Simulation summary

HSE06 run on AlNaO4Zr [#82] finished: volume = 16.5 Å³ per atom
PBEsol run on Ta3Mo3Sb2 [R32] finished: volume = 17.0 Å³ per atom
PBEsol run on AlMgS4Sc [#74] finished: volume = 19.7 Å³ per atom
r2SCAN+SOC run on L12 Pt3In [Pm-3m] finished: volume = 16.2 Å³ per atom [measured: volume = 15.86 Å³/atom (diffraction)]
r2SCAN+rVV10 run on HfSe3TeZr [#156], +2% (0001) biaxial strain finished: volume = 27.6 Å³ per atom
PET-OMAD-S (machine-learned potential) run on V3WSi2 [Fmm2] finished: volume = 13.2 Å³ per atom
PBEsol0+SOC run on Ba4Cl3I2Sb [#8] finished: volume = 42.5 Å³ per atom
AM05 run on Ag2GeMgTe4 [#82] finished: volume = 31.4 Å³ per atom
PET-MAD-S 1.6 (machine-learned potential) run on N2SiZn [#166], +1.6% uniaxial strain parallel to [0001] finished: volume = 8.6 Å³ per atom
r²SCAN run on AgCs3Te [#176], -1% uniaxial strain parallel to [0001] finished: volume = 48.9 Å³ per atom
PBEsol run on Bi6CaPt5 [#155] finished: volume = 23.8 Å³ per atom
PBEsol run on ThCr2Si2-type Co2Si2Sr, -0.5% (001) biaxial strain finished: volume = 15.8 Å³ per atom
rVV10 run on F5P [#194], under 1 GPa finished: volume = 12.4 Å³ per atom
PET-OMat-S (machine-learned potential) run on L21 Cu2InSc finished: volume = 16.5 Å³ per atom [measured: volume = 16.09 Å³/atom (diffraction)]
HSE06 run on CrVW [#42] finished: volume = 13.3 Å³ per atom
r²SCAN run on CaNb2O6 [#12] finished: volume = 13.8 Å³ per atom [measured: CaNb2O6 (Pbcn): volume = 12.41 Å³/atom (diffraction)]
PBEsol run on HfTa2 [#189] finished: volume = 19.1 Å³ per atom
r2SCAN+rVV10 run on ordered AlSe0.5S0.5 [#160] finished: volume = 23.3 Å³ per atom
BLYP run on Ti3Cu2 [I4/mmm] finished: volume = 15.6 Å³ per atom
LDA run on L12 Ni3Ge [Pm-3m], +1.6% uniaxial strain along [111] finished: volume = 10.8 Å³ per atom
vdW-DF3-opt2 run on As2Ba2O8Sr [#166] finished: volume = 15.3 Å³ per atom
WC run on Cl4Cs2F2Se [#139], +2.25% uniaxial strain parallel to [110] finished: volume = 28.7 Å³ per atom
LDA run on CdPbSn2Te4 [#10], -0.8% uniaxial strain parallel to [001] finished: volume = 29.9 Å³ per atom
HSE06 run on PdPt2Sb2 [#166], -1% uniaxial strain parallel to [1-100] finished: volume = 19.7 Å³ per atom
r2SCAN+SOC run on As2AuBa2Hg [#187] finished: volume = 28.8 Å³ per atom
PBEsol run on Ag3CuTi2 [#187], +0.75% (11-20) biaxial strain finished: volume = 15.7 Å³ per atom
HSE06 run on MnTa4 [#87] finished: volume = 16.7 Å³ per atom
LDA run on Ca3O8V2 [#12] finished: volume = 12.3 Å³ per atom
PET-OMat-S (machine-learned potential) run on C2N2Nb3Ta [#187] finished: volume = 11.1 Å³ per atom
SevenNet-l3i5 (machine-learned potential) run on AsGa4PSb2 [#160] finished: volume = 25.6 Å³ per atom
r²SCAN run on MgPd3Ti2 [#123] finished: volume = 15.5 Å³ per atom
r2SCAN+rVV10+SOC run on ZrTi2O [Cmmm] finished: volume = 14.7 Å³ per atom